* BaF5Y [P4/mmm], -2.25% biaxial strain in the (001) plane, other dimensions held: DFT (PBEsol) energy relative to the unstrained cell 11.65 meV/atom, mean in-plane stress, positive in tension -6.329 GPa
* GeSi3 [P-4m2], at 6 GPa: DFT (PBEsol) (remark: doubtful: the gap is so narrow that the bands may be crossed or inverted) calculated smallest direct gap 0.408 eV
* WGe2 [I4/mmm]: DFT (LDA) density of states within about 0.2 eV of the Fermi level 0.280 states/eV per atom, mean Fermi velocity 4.645 10⁵ m/s
* VPt [P4/mmm], +1.5% biaxial strain in the (100) plane: HSE12s (remark: without LO-TO splitting) highest zone-center phonon frequency 229 cm-1
* AsBiMg2O6 [Cmcm]: DFT (r2SCAN) volume 13.1 Å³/atom
* HfIrTaTi3 [R3m]: AM05 calculated band gap 0.00 eV
* W3Ir [Pm-3n]: DFT (LDA) density of states within about 0.2 eV of the Fermi level 0.979 states/eV per atom
* K2PbGeBr6 [R3], at 6 GPa: DFT (LDA) (remark: without LO-TO splitting) highest zone-center phonon frequency 207 cm-1
* Pb5S2Se4Sn [C2/m]: hybrid DFT (HSE06) (remark: doubtful: it includes the strain energy of another functional's geometry) energy of mixing from Pb3SSe2 and Sn3SSe2 in the Immm structure 8.344 meV/atom
* ilmenite-type NaNbO3 [R-3]: HSE06+BSE binding energy of the lowest direct exciton 1.269 eV, energy of the lowest bright exciton 4.556 eV, refractive index at 589 nm with excitons 2.119
* As2B4NP [P-4m2]: TASK hole mass (harmonic mean over directions) 0.242 m_e
* AgNNi3 [Pm-3m]: r2SCAN+SOC net magnetic moment 0.23 μB/atom
* cubic CdSe [F-43m], -3% biaxial strain in the (110) plane: hybrid DFT (HSE06) density 5.654 g/cm³, mean distance to the nearest neighbour 2.628 Å, shortest distance from Cd to its first shell of neighbours 2.628 Å, longest distance from Cd to its first shell of neighbours 2.645 Å, strain normal to the (110) plane 3.038 %; vs lab value: unstrained CdSe (zincblende, F-43m): density = 5.7 g/cm³ (300 K)
* SnGe2Si2C [P1]: DFT (r2SCAN) density of states within about 0.4 eV of the Fermi level 0.049 states/eV per atom, highest zone-centre vibration of the computed cell 778.2 cm⁻¹, energy of mixing from Ge3Si2C and Sn3Si2C in the Imm2 structure -4.162 meV/atom
* H4La4S2SeTe [C2/m]: DD-r2SCANH calculated band gap 3.10 eV
* PdSe2 [P21/c], -2% biaxial strain in the (001) plane: rVV10 lattice constant a 4.157 Å, lattice constant b 5.807 Å, lattice constant c 6.026 Å, density 6.464 g/cm³, mean distance to the nearest neighbour 2.479 Å, shortest distance from Pd to its first shell of neighbours 2.507 Å; vs lab value: unstrained PdSe2 (distorted pyrite-type orthorhombic, Pbca): density = 6.77 g/cm³
* AuCoIn [Imma]: rVV10 density of states within about 0.2 eV of the Fermi level 0.868 states/eV per atom
* AgBrCl [P2_1/m]: DFT (PBEsol) density of states within about 0.2 eV of the Fermi level 0.705 states/eV per atom
* Ba2O3Sr [Cmcm], at 4.5 GPa: DFT (r2SCAN) volume 18.3 Å³/atom
* Ni2V [Cmcm]: DFT (PBEsol) density of states within about 0.2 eV of the Fermi level 0.859 states/eV per atom, spin polarisation near the Fermi level 6.28 %, shear modulus (Hill average) 90.35 GPa, Young's modulus (Hill average) 239.9 GPa, largest spin moment on one atom 0.350 μB, Poisson's ratio (Hill average) 0.328
* CuKSe [Cmcm]: r2SCAN+D3(BJ)-ATM calculated smallest direct gap 1.971 eV
* h-BN [P63/mmc], +3% shear strain between [11-20] and [1-100]: rVV10 energy relative to the unstrained cell 8.623 meV/atom, shear stress 10.17 GPa
* LuVSe4 [I41/a]: DFT (r2SCAN) (remark: doubtful: the gap is so narrow that the bands may be inverted) hole mass (harmonic mean over directions) 1.103 m_e
* BaCaSn [P4/nmm]: PET-OMat-S (machine-learned potential) volume 39.4 Å³/atom
* KNa2BiBr6 [R3]: hybrid DFT (HSE06) lattice constant a 7.624 Å, lattice constant c 20.68 Å, density 3.701 g/cm³, mean distance to the nearest neighbour 2.930 Å, shortest distance from Bi to its first shell of neighbours 2.845 Å, longest distance from Bi to its first shell of neighbours 2.915 Å
* C2HgN2 [I-42d]: HSE06+D3(BJ) lowest optical phonon at the zone centre (negative if imaginary) 34.82 cm⁻¹
* Al3MoRh2 [P4/mmm]: hybrid DFT (HSE06) calculated band gap 0.00 eV
* Al4AsNP2 [Pmm2], +1% uniaxial strain along [001]: r2SCAN+D3(BJ)-ATM (remark: doubtful) mean electronic relative permittivity 7.695, long-wavelength refractive index (mean over directions) 2.774
* Zr3Sn2S5Se5 [P3m1]: HSE06+D3(BJ) mean electron effective mass 0.45 m_e
* I6SnTlY [P312]: GW (G0W0 from HSE06) calculated band gap 4.27 eV
* Al3InN3Sb [P3m1]: rVV10 density of states within about 0.2 eV of the Fermi level 0.146 states/eV per atom
* SiBr3 [R-3], at 1 GPa: HSE06+D3 volume 32.1 Å³/atom; vs lab value: SiBr3 (C2/m) at ambient pressure: volume = 33.76 Å³/atom (173 K, diffraction)